Q: What does r2SCAN+D4+SOC give for orthorhombic Cd₂Mg₂STe₃ [#25]?
A: The effective mass of electrons is 0.18 m_e.

Q: What does N12 give for tetragonal Mo₃Nb₄Ru [#123]?
A: The average volume per atom is 16.2 Å³/atom.

Q: What does DFT (r2SCAN) give for hexagonal Al₇Sb [#187]?
A: The theoretical density is 3.649 g/cm³, the ⟨dNN⟩ is 2.850 angstrom, the length of lattice vector a is 5.767 angstrom, the lattice parameter c is 4.908 angstrom and the average of the 12 shortest interatomic distances from the Al site is 2.923 angstrom.

Q: What does MACE-MPA-0 (machine-learned potential) give for CsCl-type AlPd?
A: The average volume per atom is 14.4 Å³/atom.

Q: What does DFT (r2SCAN) give for Cd2Si2P3As [C2] (remark: without LO-TO splitting)?
A: The top zone-centre optical mode is 476 1/cm.

Task: estimate the hybrid DFT (HSE06) result for trigonal Bi₂O₂S [#164] ((0001) plane strained biaxially by +2%).
Answer: length of lattice vector a 4.032 angstrom, lattice parameter c 6.635 angstrom, theoretical density 8.567 g/cm³, ⟨dNN⟩ 2.415 angstrom, minimum first-shell distance around Bi 2.275 angstrom and longest Bi bond length in the first coordination shell 2.419 angstrom

Task: estimate the DFT (r2SCAN) result for MgCu2GeSeTe3 [Cm] (on the lattice of MgCu2SiSeTe3).
Answer: ⟨dNN⟩ 2.482 angstrom and average of the 4 shortest interatomic distances from the Ge site 2.561 angstrom

Q: What does hybrid DFT (HSE06) give for tetragonal CuPt₂W [#123]?
A: The theoretical bandgap is 0.00 eV.

Task: estimate the DFT (r2SCAN) result for cubic Cr₂Ti [#227] (uniaxial strain ε = +1% along [111]).
Answer: average volume per atom 13.3 Å³/atom
Measurements on unstrained Cr2Ti (P63/mmc) find a volume of 14.05 Å³/atom (diffraction).

Task: estimate the CAM-B3LYP result for orthorhombic GeO₄Si [#65].
Answer: theoretical bandgap 8.63 eV

Task: estimate the DFT (LDA) result for trigonal IrRh [#164].
Answer: average volume per atom 13.6 Å³/atom

Q: What does DFT-PBEsol give for Mo4AlSiN2 [P-6m2] (on the lattice of Ti4AlSiN2)?
A: The DOS within ~0.2 eV of EF is 0.891 states/eV per atom.

Task: estimate the PET-OMat-S (machine-learned potential) result for monoclinic PbSSnTe [#10].
Answer: shear modulus (VRH average) 21.10 GPa, Young's modulus (Voigt–Reuss–Hill average) 55.10 GPa, frequency of the highest optical mode at Γ in the computed cell 171.9 1/cm, isotropic Poisson ratio (VRH) 0.306, aggregate compressional wave velocity VP 3.346 km/s and polycrystalline shear wave velocity 1.770 km/s

Task: estimate the r2SCAN+SOC result for triclinic AlAuGaMg₄Pt₃ [#1].
Answer: formation energy per atom -0.76 eV per atom

Task: estimate the DFT-PBEsol result for cubic BiOsPd [#216].
Answer: DOS within ~0.2 eV of EF 0.587 states/eV per atom and Fermi velocity averaged over the Fermi surface 5.684 10⁵ m/s

Task: estimate the PET-OMAD-S (machine-learned potential) result for monoclinic AgCuGa₂O₄ [#10].
Answer: average volume per atom 11.4 Å³/atom

Q: What does DFT (r2SCAN) give for monoclinic FMgO [#12]?
A: The lowest optical phonon frequency at Γ (imaginary shown as negative) is 195.3 1/cm.

Task: estimate the HSE12s result for Ti4Ru3In [P4/mmm].
Answer: theoretical bandgap 0.00 eV

Task: estimate the PET-OMat-S (machine-learned potential) result for monoclinic CNS₂Y₄ [#10].
Answer: formation energy per atom -1.66 eV per atom

Q: What does DFT-PBEsol give for monoclinic CdSSe₅Zn₅ [#8]?
A: The formation energy per atom is -0.66 eV per atom.

Task: estimate the MACE-MPA-0 (machine-learned potential) result for AlSnSe2 [I4/mcm].
Answer: elastic constant C44 16.92 GPa, frequency of the highest optical mode at Γ in the computed cell 379.9 1/cm, isotropic Poisson ratio (VRH) 0.230, aggregate compressional wave velocity VP 3.622 km/s, polycrystalline shear wave velocity 2.145 km/s and ΘD (elastic) 237.3 K

Task: estimate the hybrid DFT (HSE06) result for HgZn5S4Te2 [Cm].
Answer: theoretical bandgap 1.46 eV

Task: estimate the DFT-PBEsol result for ScRuPtSn [I-4m2].
Answer: lowest optical phonon frequency at Γ (imaginary shown as negative) 121.0 1/cm, basal-plane resistivity due to electron-phonon scattering at 300 K 37.09 μΩ cm, c-axis resistivity due to electron-phonon scattering at 300 K 4.515 μΩ cm, electron-phonon coupling strength λ 0.205 and mean free path le of conduction electrons at 300 K 18.19 nm

Task: estimate the DFT-PBEsol result for trigonal AlMo₂N₄Zr [#156].
Answer: formation energy per atom -0.73 eV per atom

Q: What does AM05+SOC give for monoclinic FeOP [#14]?
A: The DOS within ~0.4 eV of EF is 0.799 states/eV per atom, the largest atomic spin magnetic moment is 1.060 μ_B and the largest magnitude of the atomic orbital moment μL is 0.047 μ_B.

Q: What does DFT-PBEsol give for tetragonal Bi₂Cs₂MgSr [#115]?
A: The ΘD (elastic) is 122.2 K.

Task: estimate the TPSSh result for monoclinic Ag₂O₆TeZn₂ [#12] (pressure: 8 GPa).
Answer: theoretical bandgap 1.39 eV

Task: estimate the DFT-PBEsol result for cubic La₃OZr [#221].
Answer: bulk modulus B 69 GPa

Task: estimate the PET-MAD-S 1.6 (machine-learned potential) result for tetragonal Br₅Cs₂ITi [#107] ((110) plane strained biaxially by +0.5%).
Answer: average volume per atom 36.5 Å³/atom

Task: estimate the BEEF-vdW result for trigonal GeInSbSe [#156].
Answer: theoretical bandgap 0.38 eV

Q: What does LAK give for hexagonal InSe₂Ta [#187]?
A: The DOS within ~0.2 eV of EF is 0.512 states/eV per atom and the Fermi velocity averaged over the Fermi surface is 4.451 10⁵ m/s.

Q: What does DFT (r2SCAN) give for SrAg5 [P6/mmm] (+3% biaxial strain in the (11-20) plane)?
A: The DOS within ~0.2 eV of EF is 0.371 states/eV per atom and the mean biaxial stress (tension positive) is 2.898 GPa.